DFT results

4H-germanium, -2.4% strain along the [11-20] axis, no transverse cell relaxation
functional: PET-OMat-S (machine-learned potential)
remark: without LO-TO splitting
highest phonon wavenumber at q = 0 (without LO–TO splitting): 287 cm^-1
lab value: unstrained Ge (diamond type, Fd-3m): highest zone-centre phonon = 301 cm⁻¹ (Raman scattering)

Mg₂CdZnO₄ (space group I-42m), under biaxial strain of +2.4% in the (001) plane
functional: r2SCAN
remark: without LO-TO splitting
highest phonon wavenumber at q = 0 (without LO–TO splitting): 521 cm^-1

Li₂CdSnSeSTe₂ (space group Cm)
functional: r2SCAN
remark: without LO-TO splitting
highest phonon wavenumber at q = 0 (without LO–TO splitting): 367 cm^-1

In2SSe2 (space group Cc)
functional: PET-OMAD-S+D3(BJ) (machine-learned potential)
remark: without LO-TO splitting
highest phonon wavenumber at q = 0 (without LO–TO splitting): 339 cm^-1

BaScAgSe₃ (space group Cmcm), constrained to the BaYAgSe₃ lattice
functional: PET-OMAD-S (machine-learned potential)
remark: without LO-TO splitting
highest phonon wavenumber at q = 0 (without LO–TO splitting): 208 cm^-1

Zr₆PtIn (space group Pm-3)
functional: HSE12
remark: without LO-TO splitting
highest phonon wavenumber at q = 0 (without LO–TO splitting): 256 cm^-1

V2Pd5Pt (space group I4/mmm)
functional: SevenNet-l3i5 (machine-learned potential)
remark: not the ground state; without LO-TO splitting
highest phonon wavenumber at q = 0 (without LO–TO splitting): 240 cm^-1

Ru₂PtCuAl₄ (space group C222)
functional: MACE-MPA-0 (machine-learned potential)
remark: without LO-TO splitting
highest phonon wavenumber at q = 0 (without LO–TO splitting): 406 cm^-1

Ta4N3 (space group I4/mmm)
functional: PET-OMat-S (machine-learned potential)
remark: without LO-TO splitting
highest phonon wavenumber at q = 0 (without LO–TO splitting): 627 cm^-1

CoMn (space group Pm-3m)
functional: HSE06
remark: doubtful; without LO-TO splitting
highest phonon wavenumber at q = 0 (without LO–TO splitting): 249 cm^-1

boron sulfide (space group Cmc2₁), -0.5% [100] uniaxial strain
functional: PBEsol
remark: without LO-TO splitting
highest phonon wavenumber at q = 0 (without LO–TO splitting): 720 cm^-1

Si₃As₄ (space group P-43m)
functional: PBEsol
remark: without LO-TO splitting
highest phonon wavenumber at q = 0 (without LO–TO splitting): 421 cm^-1

Y₂SiSe (space group P4/mmm)
functional: r2SCAN
remark: without LO-TO splitting
highest phonon wavenumber at q = 0 (without LO–TO splitting): 278 cm^-1

Ge5SSe3Te (space group I4mm)
functional: PBEsol
remark: without LO-TO splitting
highest phonon wavenumber at q = 0 (without LO–TO splitting): 253 cm^-1

Sc2ZrZnCu2Al3 (space group Amm2)
functional: PET-OMat-S (machine-learned potential)
remark: without LO-TO splitting
highest phonon wavenumber at q = 0 (without LO–TO splitting): 298 cm^-1

Ga₅N₃As₂ (space group R3m)
functional: r2SCAN
remark: without LO-TO splitting
highest phonon wavenumber at q = 0 (without LO–TO splitting): 645 cm^-1

CaF2-type nickel disilicide
functional: HSE06
remark: without LO-TO splitting
highest phonon wavenumber at q = 0 (without LO–TO splitting): 334 cm^-1

HfW₂SiC₄ (space group P3m1)
functional: HSE12
remark: without LO-TO splitting
highest phonon wavenumber at q = 0 (without LO–TO splitting): 799 cm^-1

LuO₂ (space group P-1)
functional: r2SCAN
remark: without LO-TO splitting
highest phonon wavenumber at q = 0 (without LO–TO splitting): 966 cm^-1

Au₂SnSb (space group R-3m), under biaxial strain of +0.75% in the (11-20) plane
functional: PBEsol
remark: without LO-TO splitting
highest phonon wavenumber at q = 0 (without LO–TO splitting): 122 cm^-1

RbIrS₂ (space group R-3m)
functional: PET-MAD-S 1.6 (machine-learned potential)
remark: without LO-TO splitting
highest phonon wavenumber at q = 0 (without LO–TO splitting): 332 cm^-1

GePb₂Si₂C₄Sn (space group P1), +0.5% [001] uniaxial strain
functional: r2SCAN
remark: without LO-TO splitting
highest phonon wavenumber at q = 0 (without LO–TO splitting): 729 cm^-1

WPdCo (space group Cmcm)
functional: r2SCAN
remark: without LO-TO splitting
highest phonon wavenumber at q = 0 (without LO–TO splitting): 287 cm^-1

Sn7C (space group Cm)
functional: PBEsol
remark: without LO-TO splitting
highest phonon wavenumber at q = 0 (without LO–TO splitting): 522 cm^-1

Ca2Bi2O7 (space group C2/m), on the lattice of Ca2V2O7
functional: PBEsol
remark: without LO-TO splitting
highest phonon wavenumber at q = 0 (without LO–TO splitting): 743 cm^-1

La₂InSi (space group Amm2)
functional: PBEsol
remark: without LO-TO splitting
highest phonon wavenumber at q = 0 (without LO–TO splitting): 253 cm^-1

delafossite CuInO2 (space group R-3m)
functional: PBEsol
remark: without LO-TO splitting
highest phonon wavenumber at q = 0 (without LO–TO splitting): 656 cm^-1
lab value: highest zone-centre phonon = 678 cm⁻¹ (3-layer polytype, powder, Raman)

Ba₃La₄O₉ (space group R32)
functional: r2SCAN
remark: without LO-TO splitting
highest phonon wavenumber at q = 0 (without LO–TO splitting): 593 cm^-1

FeGaGe (space group F-43m)
functional: r2SCAN
remark: without LO-TO splitting
highest phonon wavenumber at q = 0 (without LO–TO splitting): 216 cm^-1

CdHg₃ZnSe₅ (space group Imm2), at p = 2 GPa
functional: SOGGA11
remark: without LO-TO splitting
highest phonon wavenumber at q = 0 (without LO–TO splitting): 201 cm^-1

Ge₃Si₇ (space group Imm2), -0.5% [010] uniaxial strain
functional: r2SCAN
remark: without LO-TO splitting
highest phonon wavenumber at q = 0 (without LO–TO splitting): 504 cm^-1
lab value: Ge3Si7 (alloy, Fd-3m): highest zone-centre phonon = 499 cm⁻¹ (film, Raman)

Na₂CdSiSe₂Te₂ (space group C2)
functional: SevenNet-0+D3(BJ) (machine-learned potential)
remark: without LO-TO splitting
highest phonon wavenumber at q = 0 (without LO–TO splitting): 449 cm^-1